Experimentally, RhMg (Pm-3m) has a volume of 14.88 Å³/atom (diffraction). When RhMg in R$\bar{3}$m is calculated with MS1, the volume per atom is 15 A^3/atom.
We ran HISS+SOC on AgSn$_{2}$ in Pnnm and found that its volume per atom is 25 A^3/atom.
When NaMgBi in F$\bar{4}$3m is calculated with r2SCAN, the volume per atom is 29 A^3/atom.
When rock-salt HfC in Fm-3m is calculated with rVV10, the volume per atom is 13 A^3/atom.